Computed values

Q: What does DFT-r2SCAN give for Ir7Os (Fm-3m, no. 225)?
A: The electronic DOS in a window of about ±0.2 eV centered on the Fermi energy is 0.828 states/eV per atom.

Task: estimate the vdW-DF-C09 result for W2VCN2 (C2, no. 5) (at 10 GPa).
Answer: electronic DOS in a window of about ±0.2 eV centered on the Fermi energy 0.336 states/eV per atom

Q: What does HSE12 give for AgPdRhTi (Pmmm, no. 47) (lattice fixed to that of ZrRhPdAg)?
A: The electronic DOS in a window of about ±0.2 eV centered on the Fermi energy is 0.170 states/eV per atom and the Fermi velocity averaged over the Fermi surface is 4.711 10⁵ m/s.

Task: estimate the r2SCAN+SOC result for FeLuNO (P4/mmm, no. 123).
Answer: electronic DOS in a window of about ±0.2 eV centered on the Fermi energy 0.411 states/eV per atom, largest atomic spin magnetic moment 3.586 μ_B and highest atom-resolved orbital moment mL in absolute value 0.065 μ_B

Task: estimate the LAK result for SrCu2P4 (I4/mmm).
Answer: electronic DOS in a window of about ±0.2 eV centered on the Fermi energy 0.282 states/eV per atom

Task: estimate the WC result for BaSrZn2SiGa (P3m1) (remark: doubtful: the average over energy may be far from the value at the Fermi level itself, and can even change the other way).
Answer: electronic DOS in a window of about ±0.2 eV centered on the Fermi energy 0.598 states/eV per atom

Task: estimate the r2SCAN+rVV10 result for RuY2Si2 (P4/mbm, no. 127).
Answer: electronic DOS in a window of about ±0.2 eV centered on the Fermi energy 0.491 states/eV per atom

Q: What does TPSS give for L21 AlCo2Ta?
A: The electronic DOS in a window of about ±0.2 eV centered on the Fermi energy is 0.238 states/eV per atom, the Fermi velocity averaged over the Fermi surface is 4.274 10⁵ m/s, the spin polarisation in the vicinity of the Fermi level is 98.94 % and the largest atomic spin magnetic moment is 1.031 μ_B.
In the lab, it shows an ordered moment of 0.75 μB (for Co).

Q: What does OFR2 give for ordered Hf0.5Ti1.5Zn (P4mm, no. 99) (lattice fixed to that of HfTi3Cu2)?
A: The electronic DOS in a window of about ±0.2 eV centered on the Fermi energy is 0.913 states/eV per atom.

Task: estimate the optB86b-vdW result for LaBaTe2 (P4/mmm, no. 123).
Answer: electronic DOS in a window of about ±0.2 eV centered on the Fermi energy 0.520 states/eV per atom and Fermi velocity averaged over the Fermi surface 5.203 10⁵ m/s

Task: estimate the HSE12s result for YAgNiB2C (I-4m2).
Answer: electronic DOS in a window of about ±0.2 eV centered on the Fermi energy 0.351 states/eV per atom

Task: estimate the DFT-HSE06 result for NiRu2Hf3 (P4/mmm, no. 123).
Answer: electronic DOS in a window of about ±0.2 eV centered on the Fermi energy 0.592 states/eV per atom